{"formula": "Cu₂Ga₂S₅Zn", "sg": "Cm", "case": "+2.4% biaxial strain in the (010) plane", "xc": "SevenNet-l3i5 (machine-learned potential)", "volume [Å³ per atom]": 19.9}
{"formula": "CuNi₂Zr₂", "sg": "C2/c", "xc": "HSE06", "volume [Å³ per atom]": 15.4}
{"formula": "WNb", "sg": "Cmmm", "xc": "PBEsol", "volume [Å³ per atom]": 16.4}
{"formula": "4Hc-TaSe2", "sg": "P63mc", "case": "+1% biaxial strain in the (0001) plane", "experimental value": "unstrained TaSe2 (P63mc): volume 21.75 Å³/atom (diffraction)", "xc": "rev-vdW-DF2", "volume [Å³ per atom]": 22.2}
{"formula": "IrO₃Ti", "sg": "R3̄m", "xc": "PBEsol", "volume [Å³ per atom]": 11.0}
{"formula": "Mo₅NbTi₂", "sg": "P4₂/mmc", "xc": "PET-OMAD-S (machine-learned potential)", "volume [Å³ per atom]": 15.5}
{"formula": "PbPt₂Si₂", "sg": "P6₃/mmc", "xc": "PBEsol", "volume [Å³ per atom]": 18.3}
{"formula": "BaO₃V", "sg": "Cmmm", "xc": "PBEsol", "volume [Å³ per atom]": 11.8}
{"formula": "Pb₂SeTe", "sg": "Pmn2₁", "xc": "r²SCAN+rVV10", "volume [Å³ per atom]": 32.0}
{"formula": "Ca2AgBiSe4", "sg": "P2/m", "xc": "optPBE-vdW", "volume [Å³ per atom]": 26.5}
{"formula": "As₂La₂SSc₄", "sg": "Cm", "xc": "PET-OMat-S (machine-learned potential)", "volume [Å³ per atom]": 24.2}
{"formula": "Co₅Mn", "sg": "Cmmm", "xc": "PET-OMat-S (machine-learned potential)", "volume [Å³ per atom]": 11.2}
{"formula": "Bi₁₂O₂₀Zr sillenite", "xc": "PBEsol", "volume [Å³ per atom]": 16.0}
{"formula": "tungsten", "sg": "Pm3̄n", "experimental value": "volume 16.42 Å³/atom (diffraction)", "xc": "spline MEAM (force field)", "volume [Å³ per atom]": 15.9}
{"formula": "BaOsF6", "sg": "R-3m", "case": "at 5 GPa", "xc": "r²SCAN", "volume [Å³ per atom]": 13.8}
{"formula": "GePdTi", "sg": "Pnma", "case": "at 20 GPa", "experimental value": "GePdTi (P-62m) at ambient pressure: volume 15.52 Å³/atom (293 K, diffraction)", "xc": "PET-OMat-S (machine-learned potential)", "volume [Å³ per atom]": 14.2}